Simulation summary

When WSSe (alloy, P63/mmc) is measured, the optical gap is 1.77 eV (1 layer, micro-photoluminescence peak). At the HSE06@PBE level, WSSe in P-6m2 (-0.8% biaxial strain in the (0001) plane) shows a theoretical direct band gap of 2.155 eV.

According to PBEsol, a two-dimensional crystal of AgCrP₂Se₆ (in-plane uniaxial ε = +3.6%, ⊥ shortest lattice translation) has a valence band maximum below the vacuum level of 5.39 eV.

At the PBEsol level, Ga3P2N in Cc (+3% uniaxial strain along [100]) shows a largest N–ligand distance in the first coordination shell of 2.035 Å and an average lateral strain of -0.680 %.

Experimentally, BaZrO3 (Pm-3m) has a static permittivity of 36 (cubic perovskite, ceramic, 300 K, dielectric spectroscopy). According to r2SCAN, cubic BZO in Pm3̄m (P4mm symmetry prior to optimization) has an ε(0) of 53.8.

According to HSE06@PBE, CsRbCl₈ in Pc (-0.75% (100) biaxial strain) has a theoretical bandgap of 3.85 eV.

According to MACE-MPA-0 (machine-learned potential), MoFeB in P6̄2m (remark: without LO-TO splitting) has a maximum zone-center phonon frequency (no LO-TO splitting) of 504 cm⁻¹.

According to PBE, YGa₃N₄ in Cmmm has a V/N of 11.1 Å³/atom.

At the PBE+D3(BJ) level, ReSTe in P6̄m2 (at 8 GPa) shows a lattice parameter along the a axis of 3.205 Å, a lattice parameter c of 12.13 Å, a mass density of 10.64 g/cc, a mean nearest-neighbor separation of 2.535 Å, a shortest Re nearest-neighbour distance of 2.384 Å and a largest Re–ligand distance in the first coordination shell of 2.685 Å.

At the PBEsol level, Mn₂PBr in R3̄m (remark: not the ground state) shows an E_form of -0.24 eV/atom.

At the r²SCAN+rVV10 level, HfVN₂ in P4/mmm (nonmagnetic calculation) (remark: doubtful: it includes the strain energy of another functional's geometry) shows a ΔE with respect to the FM-initialized state of 404.9 meV per V atom.

According to PET-OMat-S (machine-learned potential), Fe₆Al₂SnSi₃ in P3m1 has a C44 of 66.92 GPa.

At the PBE level, D022 titanium trialuminide in I4/mmm shows a V/N of 15.9 Å³/atom.

At the LDA level, CdGeN₂ (cadmium germanium nitride) in P3m1 (+2% (101̄0) biaxial strain) shows a density of states at the Fermi level of 0.109 states/eV per atom, a strain energy of 8.257 meV atom⁻¹ and an average in-plane stress (σxx + σyy)/2 (tensile > 0) of 4.931 GPa.

According to HSE06, a sheet of WMoO6 (+1.5% uniaxial strain along a shortest lattice vector, other dimensions held) (remark: doubtful) has a conduction band minimum below the vacuum level of 6.81 eV.

According to r2SCAN, Ag₂AuSn in P3m1 (at 8 GPa) has a V/N of 18.1 Å³/atom.

According to PW91, Hf₂SiN₄ in Pm has a theoretical direct band gap of 2.373 eV.

In the lab, unstrained Cu3Se2 (P-421m) shows a = 6.406, c = 4.279 Å (diffraction). In the lab, unstrained Cu3Se2 (umangite, tetragonal, P-421m) shows a density of 6.604 g/cm³ (298 K, natural mineral). According to PBEsol, umangite (Cu₃Se₂) (+0.75% (001) biaxial strain) has a lattice parameter along the a axis of 6.282 Å, a lattice parameter c of 4.295 Å, a mass density of 6.830 g/cc, a mean nearest-neighbor separation of 2.420 Å, a shortest Se nearest-neighbour distance of 2.397 Å and a largest Se–ligand distance in the first coordination shell of 2.510 Å.

At the PBE level, a sheet of ZrSnO4 shows a theoretical direct band gap of 3.028 eV.

At the rev-vdW-DF2 level, WO2F2 in Pmc21 (-1% biaxial strain in the (100) plane) shows a theoretical direct band gap of 2.890 eV.

At the PBE+D3(BJ) level, WPI in P6̄m2 (at 2 GPa) shows a lattice parameter along the a axis of 3.305 Å, a lattice parameter c of 12.11 Å, a mass density of 9.909 g/cc, a mean nearest-neighbor separation of 2.608 Å, a shortest W nearest-neighbour distance of 2.431 Å and a largest W–ligand distance in the first coordination shell of 2.785 Å.

At the AM05+U level, MgMnSe₂ in P4̄m2 shows a magnetic moment per atom of 0.00 Bohr magnetons per atom.

At the PET-OMat-S (machine-learned potential) level, SnGe₄Pb in P3m1 shows a bulk modulus K of 44 GPa.

At the PET-OMat-S (machine-learned potential) level, Cs₂LiSbI₆ in P4/mmm shows a C44 of 2.96 GPa.

At the LDA level, PbSnSSe in Amm2 (-2% uniaxial strain along [100]) shows a me* of 0.20 m_e.

At the SevenNet-0 (machine-learned potential) level, Mn₂STe in P2₁/m shows an E_form of -0.24 eV/atom.

At the PBE level, CdSiO₃ (cadmium metasilicate) in Pmn2₁ (remark: doubtful) shows a hole effective mass (harmonic mean over directions) of 2.762 m_e.

At the PBE+U level, EuNi2GeSb in P4/nmm shows a lattice parameter along the a axis of 4.395 Å and a lattice parameter c of 9.844 Å.

According to PET-OMAD-S (machine-learned potential), SnSi₃ in P3m1 (-1.6% (0001) biaxial strain) has a strain energy of 5.831 meV atom⁻¹ and an average in-plane stress (σxx + σyy)/2 (tensile > 0) of -2.658 GPa.

According to PBEsol, Hf₂ZrTiO₈ in I4̄ (-1.2% (100) biaxial strain) (remark: doubtful) has a me* of 2.81 m_e.

According to PET-MAD-S 1.6 (machine-learned potential), Ti₅SnN₆ in C2/m (+1.5% (001) biaxial strain) has a V/N of 10.3 Å³/atom.

At the PBEsol level, YGaN2 in R-3m shows a mass density of 6.565 g/cc, a mean nearest-neighbor separation of 2.248 Å, a lattice parameter along the a axis of 3.277 Å, a lattice parameter c of 15.23 Å and an average Y-site bond length (6 nearest neighbors) of 2.343 Å.

According to PBE, Pt2Cu3Al5 in P4/mmm (-1.5% biaxial strain in the (001) plane) has a V/N of 13.9 Å³/atom.